First-principles data

When K2HfWO6 (Fm-3m) is calculated with GGA-PBEsol, the theoretical smallest direct gap is 1.981 eV.

When In₂Si₂S₃O₃ (P1, #1) is calculated with r²SCAN, the theoretical smallest direct gap is 2.185 eV.

When LiNbO3-type ZnTiO₃ (ε_biax = +3% in the (0001) plane) is calculated with DD-r2SCANH, the theoretical smallest direct gap is 5.069 eV. As measured, unstrained ZnTiO3 (R-3) has a band gap of 3.1 eV.

We ran HSE06 on LiVF6 (C2/m) (-2.4% uniaxial strain along [001]) and found that its theoretical smallest direct gap is 4.944 eV.

We ran LMBJ on BeHgCdO₃ (Imm2, #44) and found that its theoretical smallest direct gap is 0.945 eV.

We ran TASK on Cs₄Ca₂Te₃S (Cm, #8) (+3% shear deformation between [001] and [010]) and found that its theoretical smallest direct gap is 4.463 eV.

When Al3BN2P2 (Cm) (on the lattice of Al3BN2As2) is calculated with HSE06, the theoretical smallest direct gap is 1.250 eV.

When ordered Ge₀.₂₅Si₀.₇₅ (Cmcm, #63) is calculated with WC, the theoretical smallest direct gap is 0.440 eV.

We ran HSE06+D3(BJ) on 1T-SnSe₂ (+3% biaxial strain parallel to (0001), zero out-of-plane strain) and found that its theoretical smallest direct gap is 1.318 eV. In the lab, unstrained SnSe2 (CdI2 type (C6), P-3m1) shows a smallest direct gap of 1.62 eV (direct transition, optical absorption).

We ran SCAN0 on CsCaP (P4/nmm, #129) (+1% biaxial strain parallel to (001), zero out-of-plane strain) and found that its theoretical smallest direct gap is 3.438 eV.

We ran mBJ on double perovskite Ba2ScNbO6 (Fm-3m) and found that its theoretical smallest direct gap is 3.672 eV.

When Ga₄GeSb₂Te (I4̄2m, #121) is calculated with HSE06, the theoretical smallest direct gap is 0.817 eV and the hole mass (harmonic mean over directions) is 0.101 m_e.

When CdBe₂S₂Se (Imm2, #44) (uniaxial ε_[100] = +1.6%, ε⊥ = 0) is calculated with WC, the theoretical smallest direct gap is 1.812 eV.

We ran HISS on AlScInN3 (P2/m) and found that its theoretical smallest direct gap is 3.662 eV.

We ran HSEsol on fluorite CaF₂ (+3.38% shear deformation between [001] and [110]) and found that its theoretical smallest direct gap is 9.554 eV. In experiments on unstrained CaF2 (Fm-3m), the smallest direct gap is 12.1 eV (far-UV reflectance).

When CsKPbF₆ (P3m1, #156) (-3% biaxial strain parallel to (0001), zero out-of-plane strain) is calculated with DD-RSH-CAM, the theoretical smallest direct gap is 9.045 eV.